Experimentally, unstrained MgGeO3 (Pbca) has an optical gap of 5.68 eV (polycrystal, 295 K, diffuse reflectance). MgGeO3 (R32) (on the lattice of MgSiO3) was studied in TASK, where its theoretical lowest direct band-gap energy E_dir equals 6.029 eV. HgGa2S2Se2 (C2) (+3% shear strain between [100] and [010]) was studied in DFT-HSE06, where its theoretical lowest direct band-gap energy E_dir equals 2.139 eV.